Calculated properties

compound & space group & case & observed & method & volume [Å³/atom] \\
\hline
LiCaLuMg3N4 & P1 & - & - & DFT-r2SCAN & 12 \\
ZnBe2N2 & P-3m1 & - & - & DFT-r2SCAN & 8 \\
Pt4ZnSn7 & P-43m & - & - & BEEF-vdW & 23 \\
Rb2CaCdF6 & P4/mbm & - & - & DFT-r2SCAN & 17 \\
Sr2V2AsO3 & P2/c & - & - & DFT-r2SCAN & 15 \\
CaP2O6N2H6 & P-3 & - & - & r²SCAN+rVV10 & 10 \\
Bi4Si3O11(O2) & C2 & - & - & DFT-HSE06 & 15 \\
Cd4(NO3)F7 & Cm & - & - & HSE06+D3 & 13 \\
W2Te3Se & P3m1 & - & - & r²SCAN+rVV10 & 24 \\
AsON & Pmn21 & - & - & r²SCAN+rVV10 & 10 \\
Ba2RuO6 & Fm-3m & - & - & DFT-r2SCAN & 15 \\
CuGe7V8O32 & Cm & - & - & DFT-r2SCAN & 10 \\
TiVC2 & R-3m & - & - & DFT-r2SCAN & 9 \\
Ag2ZnCl4 & Fd-3m & - & - & LAK & 24 \\
LiInS2 & I41/amd & - & LiInS2 (Pna21): volume = 22.43 Å³/atom (diffraction) & DFT-r2SCAN & 19 \\
Cs4In3AlSi2P8 & P21212 & - & - & r²SCAN+rVV10 & 28 \\
Ti10Hg2PbB16 & P3m1 & - & - & DFT-r2SCAN & 11 \\
Cs3VTe4 & Pnma & - & - & r²SCAN+rVV10 & 44 \\
Sr(NO3)2 & P21/m & no spin & Sr(NO3)2 (Pa-3): volume = 13.23 Å³/atom (diffraction) & r²SCAN+rVV10 & 13 \\
NOF & P212121 & - & - & r²SCAN+rVV10 & 13 \\
Zn2As2O7 & Fdd2 & - & Zn2As2O7 (C2/c): volume = 12.13 Å³/atom (240 K, diffraction) & DFT-r2SCAN & 12 \\
GdVO4 & I41/amd & - & volume = 13.86 Å³/atom (293 K, diffraction) & DFT-HSE06 & 14 \\
LuZnGaO4 & P2/m & - & - & DFT-r2SCAN & 12 \\
Hf3N2 & R3m & - & - & DFT-r2SCAN & 14 \\